Na2ZnSi3O8 (P21): theory against experiment

Volume. Calculations give 12.64 Å³/atom with r2SCAN and 12.94 Å³/atom with HSE06. Measurements give 12.78 Å³/atom (diffraction).

Density. Calculations give 3.04 g/cm³ with r2SCAN and 2.97 g/cm³ with HSE06. Measurements give 2.94 g/cm³ (monoclinic, single crystal).